{"formula": "Zr3Ru3GeSi2", "sg": "P-62m", "xc": "SevenNet-0 (machine-learned potential)", "atomic volume [A^3/atom]": 16.5}
{"formula": "alpha-Ti", "sg": "P63/mmc", "case": "+1% biaxial strain in the (11-20) plane", "expt.": "unstrained Ti (P63/mmc): volume 17.66 Å³/atom (diffraction)", "xc": "spline MEAM (force field)", "atomic volume [A^3/atom]": 17.6}
{"formula": "VNiO4", "sg": "#13", "case": "at 6 GPa", "xc": "GGA-PBEsol", "atomic volume [A^3/atom]": 8.8}
{"formula": "Ni3YB2", "sg": "#191", "xc": "GGA-PBEsol", "atomic volume [A^3/atom]": 10.9}
{"formula": "NiLa2O4", "sg": "#139", "expt.": "volume 13.52 Å³/atom (diffraction)", "xc": "PET-OMat-S (machine-learned potential)", "atomic volume [A^3/atom]": 13.7}
{"formula": "Co15Mn", "sg": "#221", "xc": "SevenNet-l3i5 (machine-learned potential)", "atomic volume [A^3/atom]": 11.2}
{"formula": "Zn2HgMg2Te5", "sg": "#119", "xc": "AM05", "atomic volume [A^3/atom]": 32.6}
{"formula": "Mn2VSi", "sg": "#123", "xc": "SevenNet-0 (machine-learned potential)", "atomic volume [A^3/atom]": 11.5}
{"formula": "AlInScAg", "sg": "#47", "case": "-1.5% uniaxial deformation along [010]", "xc": "r²SCAN", "atomic volume [A^3/atom]": 19.2}
{"formula": "C2H6Zn", "sg": "P21/c", "case": "at 4 GPa", "xc": "HSE06+D3", "atomic volume [A^3/atom]": 7.7}
{"formula": "molybdenum monoboride", "sg": "#141", "case": "at 6 GPa", "expt.": "MoB (I41/amd) at ambient pressure: volume 10.23 Å³/atom (diffraction)", "xc": "r2SCAN+SOC", "atomic volume [A^3/atom]": 10.1}
{"formula": "NbHf3O8", "sg": "#115", "xc": "GGA-PBEsol", "atomic volume [A^3/atom]": 10.7}
{"formula": "In2Pb3O6", "sg": "#139", "xc": "r²SCAN", "atomic volume [A^3/atom]": 16.1}
{"formula": "ZnPt4Zr2Mg", "sg": "#166", "xc": "PET-OMat-S (machine-learned potential)", "atomic volume [A^3/atom]": 17.2}
{"formula": "Hg2CaBaAs2", "sg": "#164", "xc": "r²SCAN", "atomic volume [A^3/atom]": 27.2}
{"formula": "Pb2CuBa", "sg": "#63", "xc": "vdW-DF-cx", "atomic volume [A^3/atom]": 29.2}
{"formula": "Zn2SeTe", "sg": "#115", "xc": "GGA-PBEsol", "atomic volume [A^3/atom]": 25.1}
{"formula": "MgSc2HfO6", "sg": "P-6m2", "xc": "SevenNet-l3i5 (machine-learned potential)", "atomic volume [A^3/atom]": 12.3}
{"formula": "CoPt4Fe5", "sg": "#47", "xc": "GGA-PBEsol", "atomic volume [A^3/atom]": 12.9}
{"formula": "C4H8I4Sn", "sg": "#114", "case": "at 6 GPa", "expt.": "C4H8I4Sn (P-421c) at ambient pressure: volume 19.25 Å³/atom (298 K, diffraction)", "xc": "r2SCAN+D3(BJ)-ATM+SOC", "atomic volume [A^3/atom]": 14.7}
{"formula": "Al3GaN2P2", "sg": "#156", "xc": "GGA-PBEsol", "atomic volume [A^3/atom]": 15.3}
{"formula": "Pd2Ti", "sg": "#139", "case": "-1.5% uniaxial deformation along [100]", "xc": "MACE-MPA-0 (machine-learned potential)", "atomic volume [A^3/atom]": 15.6}
{"formula": "Al3Zr2Hf2", "sg": "#191", "case": "biaxially strained by -1% in the (0001) plane", "xc": "N12", "atomic volume [A^3/atom]": 18.9}
{"formula": "GaRhRuMn", "sg": "#160", "case": "at 3 GPa", "xc": "HSE", "atomic volume [A^3/atom]": 13.4}